First-principles data

Pb4SnSe3Te2 in I4mm by r2SCANh => calculated band gap 0.96 eV
SrZnO2 in P3121, (10-10) surface, 16.3 Å film by HSE06 hybrid DFT => calculated band gap 3.44 eV; vs experiment: SrZnO2 (Pnma): band gap = 3.95 eV (nanostructure, optical absorption edge)
Co2CuAl2 in I4/mmm, (110) surface, 8.0 Å film by DFT (PBEsol) => calculated band gap 0.00 eV
ErRu2Sn in I4/mmm, No. 139 by HSE12s => calculated band gap 0.00 eV
TiTaVNbO8 in Pmm2, No. 25 by DFT (PBEsol) => calculated band gap 0.00 eV
MgAg2SiSSe3 in Cm, No. 8 by DFT (PBEsol) => calculated band gap 0.84 eV
MgSnO3 in Cmcm, No. 63 by DD-RSH-CAM => calculated band gap 5.15 eV; vs experiment: MgSnO3 (phase not stated): optical gap = 3.38 eV (film, direct allowed, spray-deposited from 1:1 Mg:Sn solution, annealed at 500 C, Tauc plot)
Pt3Si in Pnma, (100) surface, 5.5 Å film by HSE06 hybrid DFT => calculated band gap 0.00 eV
CaNiSiGe2 in I4mm, No. 107, (100)-oriented surface, 6.3 Å film by DFT (PBEsol) => calculated band gap 0.00 eV
Co2B in I4/mcm, No. 140, (100)-oriented surface, 9.8 Å film by HISS => calculated band gap 0.00 eV; vs experiment: bulk Co2B (I4/mcm): band gap = 0 eV (a metal, no gap)
Ru2BiO6 in P-31m, No. 162, (11-20)-oriented surface, 5.2 Å film by BLYP => calculated band gap 0.00 eV
AlPSe3 in R3, No. 146, two-dimensional crystal, 4 layers by HSE06+D3(BJ) (remark: doubtful: the gap is so narrow that the bands may be crossed or inverted) => calculated band gap 0.04 eV
BaAuAl2Ge in I4mm, (100) surface, 13.3 Å film by r2SCAN meta-GGA => calculated band gap 0.00 eV
Ca6GaAl in I4/mmm, (100) surface, 10.5 Å film by HSE06 hybrid DFT => calculated band gap 0.00 eV
Mg2ZnHgSSe3 in Pm by WC => calculated band gap 0.81 eV
TaNb2W8 in C2/m, (001) surface, 13.7 Å film by r2SCAN meta-GGA => calculated band gap 0.00 eV
TiCo4Ge6 in I-42m, (001) surface, 12.7 Å film by DFT (PBEsol) => calculated band gap 0.00 eV
PdNi in C2/m by DFT (PBEsol) => calculated band gap 0.00 eV
NbFeNiGa in I-4m2, (100) surface, 3.8 Å film by HSE06 hybrid DFT => calculated band gap 0.00 eV
AlSnS2 in R-3m, No. 166, (11-20)-oriented surface, 3.5 Å film by HISS => calculated band gap 0.00 eV
BaAuZnIn in R3m, No. 160 by r2SCAN+SOC => calculated band gap 0.00 eV
SrScCuTe3 in Cmcm, No. 63 by r2SCAN meta-GGA => calculated band gap 0.52 eV
BaHBrCl in Pm, No. 6 by DSH => calculated band gap 7.85 eV
Tl2Se3 in C2/c, No. 15 by HSE06 hybrid DFT => calculated band gap 1.13 eV
U2N2Te in I4/mmm by PBEsol+D3(BJ)-ATM => calculated band gap 0.00 eV
Mg3Hf2TiN6, (100) film, about 13 Å thick (on the ordered crystal's own axes), with Ca for the outermost Mg by HISS => calculated band gap 2.34 eV
Ru2PtCuAl2 in P4/mmm, (110) surface, 4.3 Å film by r2SCAN+rVV10+SOC => calculated band gap 0.00 eV
MgIrZn in I4mm, No. 107 by DFT (PBEsol) => calculated band gap 0.00 eV
HfRu2FeC in C2/m, No. 12 by r2SCAN meta-GGA => calculated band gap 0.00 eV
ordered Ta1.25Nb0.75N3 in Pm, No. 6 by HISS => calculated band gap 0.00 eV
MgAuAg3 in Cmcm, No. 63, (001)-oriented surface, 8.1 Å film by HSE06 hybrid DFT => calculated band gap 0.00 eV
LaGaAl2O6 in P-1, No. 2 by HSE06 hybrid DFT => calculated band gap 5.21 eV